AuGaS2 in P4_2/m by PBEsol on HSE06 bands + spin-orbit coupling → 300 K electron mobility averaged over x, y and z 12.32 cm2/V·s, basal-plane electron mobility at 300 K 14.17 cm2/V·s, electron mobility parallel to c at 300 K 8.625 cm2/V·s, p-type carrier mobility at 300 K (orientational average) 27.35 cm2/V·s, μ_h,ab (300 K) 26.86 cm2/V·s, hole mobility μ_h along [001] at 300 K 28.33 cm2/V·s
CaLiZrIn in F-43m by optB88-vdW → second-order elastic constant C44 41.02 GPa, ν_VRH 0.255, polycrystalline longitudinal elastic wave velocity v_l 4.508 km s⁻¹, speed of sound (shear waves, polycrystal) 2.587 km s⁻¹, Debye temperature from elastic wave velocities 296.2 K
CaZnAgGa in F-43m by DFT (PBEsol) → Debye temperature from elastic wave velocities 142.7 K
GaPV2O8 in C2/m by DFT (PBEsol) → polycrystalline longitudinal elastic wave velocity v_l 5.835 km s⁻¹, speed of sound (shear waves, polycrystal) 2.849 km s⁻¹, Debye temperature from elastic wave velocities 429.8 K
SrMgAu5 in I-4m2 by PET-MAD-S 1.6 (machine-learned potential) (remark: without LO-TO splitting) → maximum zone-center phonon frequency (no LO-TO splitting) 267 cm-1
Ti4AlAsN2 in P-6m2 by DFT (PBEsol) → lowest ω_opt(Γ) (< 0 if imaginary) 124.8 cm-1, basal-plane resistivity due to electron-phonon scattering at 300 K 36.65 uOhm cm, ρ_c (phonon-limited, 300 K) 41.30 uOhm cm, electron-phonon interaction constant lambda 0.543, mean free path l_e of conduction electrons at 300 K 7.090 nm
Sr2Ru4Si3Ge in Amm2, at 7.5 GPa by HSE06 hybrid DFT → average volume per atom 17.0 Å3/atom
MgZn4Se2STe2 in Cm by SevenNet-0 (machine-learned potential) → speed of sound (shear waves, polycrystal) 1.868 km s⁻¹, Debye temperature from elastic wave velocities 211.6 K
WOCl4 (tungsten oxytetrachloride) in I4, (001) in-plane biaxial strain of +1% by r2SCAN+rVV10 → average volume per atom 23.5 Å3/atom [experimental value: unstrained WOCl4 (I4): volume 23.94 Å³/atom (diffraction)]
Rh2Ni3 in Immm, (100) in-plane biaxial strain of -0.5% by r2SCAN+rVV10 → net magnetic moment μ 0.90 Bohr magnetons per atom
Cd2HgZnSe3S in Pmm2, (001) in-plane biaxial strain of -1.2% by PET-MAD-S 1.6 (machine-learned potential) → average volume per atom 26.2 Å3/atom
MgHgCdS3 in Imm2 by r2SCAN meta-GGA → low-frequency dielectric constant 11.3
LaAg2Zn2 in Fmmm by r2SCAN meta-GGA → DOS near E_F (about ±0.4 eV) 0.674 states/eV per atom
CdO in R3m by DFT-LDA (remark: doubtful: it includes the strain energy of another functional's geometry) → energy difference ΔE with respect to the zincblende phase -7.05 meV atom⁻¹
LiMgSeCl in R3m by DFT (PBEsol) → low-frequency dielectric constant 6.3
LaScO2 in R-3m, at 12 GPa by HSE06 hybrid DFT (remark: without LO-TO splitting) → maximum zone-center phonon frequency (no LO-TO splitting) 679 cm-1
β-molybdenum trioxide by HISS → average volume per atom 13.5 Å3/atom [experimental value: MoO3 (Pnma): volume 12.69 Å³/atom (diffraction)]
Rb2NaLiS2 in P-4m2, on the lattice of K2NaLiS2 by DD-PBE0 → computed minimum direct energy gap 5.030 eV
ScAg4 in I4/m by MS0 → computed bandgap 0.00 eV
InAl3As3Sb in P3m1 by BEEF-vdW (remark: doubtful: the gap is so narrow that the bands may be inverted) → reciprocal of the direction-averaged inverse hole effective mass 0.145 mₑ
ZnO (zinc oxide) in R3m, +1.5% strain applied along the [0001] axis by DFT (PBEsol) → average volume per atom 11.8 Å3/atom [experimental value: unstrained ZnO (P63mc): volume 11.80 Å³/atom (diffraction)]
Rb4HClBr2 in P2/m by r2SCAN meta-GGA (remark: doubtful) → reciprocal of the direction-averaged inverse hole effective mass 4.984 mₑ
Au2InGaTe4 in I-42m by r2SCAN meta-GGA → calculated density 7.125 g cm⁻³, mean nearest-neighbor separation 2.707 Å, cell parameter a 6.325 Å, c 12.69 Å, mean bond length between the Au site and its 4 nearest neighbours 2.726 Å
Na2LiRhCl6 in R3, +1.6% strain applied along the [0001] axis by r2SCAN meta-GGA → strain averaged over the two transverse directions -0.214 %
K2CdSnS4 in I-4 by r2SCAN meta-GGA → conduction-band effective mass 0.37 mₑ
CoBiS in Pmn21 by DFT (PBEsol) → lowest ω_opt(Γ) (< 0 if imaginary) 85.34 cm-1
AlGaV2O8 in Cm by HSE06 hybrid DFT → mean separation ⟨d⟩ between aluminum and its 6 closest neighbors 1.905 Å, mean separation ⟨d⟩ between gallium and its 6 closest neighbors 1.959 Å
In2GaP3 in I-4m2, under 2 GPa pressure by r2SCANh → computed minimum direct energy gap 1.888 eV
LaZrC in Pmmn by PET-OMat-S (machine-learned potential) → formation energy from the elements -0.44 eV/atom
BI3 (boron triiodide) in P6_3/m, under 2 GPa pressure by TM → computed minimum direct energy gap 2.594 eV
ThCdNAs in R-3m by HSE06 hybrid DFT (remark: doubtful: it includes the strain energy of another functional's geometry) → formation energy from the elements -1.15 eV/atom
MnNi7 in Fm-3m, -2.25% biaxial strain in the (001) plane by r2SCAN+rVV10 → average volume per atom 10.5 Å3/atom